We ran revPBE on a free-standing 2D crystal of Cl4MnNi and found that its electron affinity is 5.48 eV. We ran DFT (PBEsol) on the (110) surface of B1 SrTe (t_film = 9.4 Å) and found that its electron affinity is 2.61 eV. Experiment gives SrTe (Fm-3m) an electron affinity of 2.4 eV (temperature dependence of conductivity and thermionic emission). We ran SCAN on a sheet of SiP and found that its electron affinity is 3.91 eV. When a free-standing 2D crystal of 3R-S2W (R3m, rhombohedral) (2 monolayers) is calculated with SCAN (remark: doubtful), the electron affinity is 4.06 eV.